- CaYIr2Ga (Imm2), +3% shear strain between [001] and [100]: r2SCAN mean nearest-neighbour (NN) spacing 2.709 Å, shortest Ir nearest-neighbour distance 2.548 Å, d_max from Ir to its first coordination shell 3.107 Å
- ordered AuInTe₁.₅Se₀.₅ (P1): PBEsol conduction-band effective mass 0.44 m_e
- CaGa₂Se₄ (P-42m): PBEsol lowest optical phonon frequency at Γ (imaginary shown as negative) 58.81 1/cm
- Ca₃GeO₅ (P-43m): rVV10 average volume per atom 14.8 Å³/atom
- ordered Sn₀.₂Si₀.₈C (I-4m2): GFN1-xTB (tight binding) C13 134.3 GPa, C33 298.2 GPa, C44 142.0 GPa, Poisson's ratio (Hill) 0.247, Vickers hardness H_V from an empirical formula 18.07 GPa, longitudinal sound velocity v_l (polycrystalline) 9.263 km/s
- TiNb₆Ga (Amm2): PBEsol density of states within about 0.2 eV of the Fermi energy 1.064 states/eV per atom, arithmetic mean of the Voigt and Reuss shear moduli 39.50 GPa, Young's modulus (Voigt–Reuss–Hill average) 109.8 GPa, Poisson's ratio (Hill) 0.390, longitudinal sound velocity v_l (polycrystalline) 5.161 km/s, polycrystalline shear wave velocity 2.193 km/s
- ZrMoZn₄ (F-43m), +0.5% biaxial strain in the (111) plane: PET-OMat-S (machine-learned potential) strain energy 0.579 meV per atom, mean in-plane stress (negative in compression) 1.181 GPa
- Zn₂BiSbO₆ (R-3): SevenNet-0 (machine-learned potential) average volume per atom 13.5 Å³/atom
- Ag₂SrCdCl₆ (R3): PBEsol conduction-band effective mass 0.34 m_e
- IrAl5 (Pmmm), +1.6% biaxial strain in the (010) plane: MS2 density of states within about 0.2 eV of the Fermi energy 0.355 states/eV per atom
- LaTaPO (P4/nmm): LDA density of states within about 0.2 eV of the Fermi energy 0.410 states/eV per atom
- Ga₂PbBr₆ (R3), -3% biaxial strain in the (0001) plane: r²SCANh computed E_g 3.65 eV
- Cr6S (P-31m): BLYP ΔE_f 0.35 eV/atom
- La₂AuGe (Fm-3m): SevenNet-l3i5 (machine-learned potential) lowest optical phonon frequency at Γ (imaginary shown as negative) 48.83 1/cm
- Li₂IrSb (F-43m): r2SCAN density 9.059 g/cc, mean nearest-neighbour (NN) spacing 2.692 Å, a-axis length 6.218 Å, avg. NN distance at the Ir site (8 neighbors) 2.692 Å
- half-Heusler ScAuSn (F-43m), at 2 GPa: r2SCAN average volume per atom 22.2 Å³/atom [experiment: ScAuSn (F-43m) at ambient pressure: volume = 22.04 Å³/atom (diffraction)]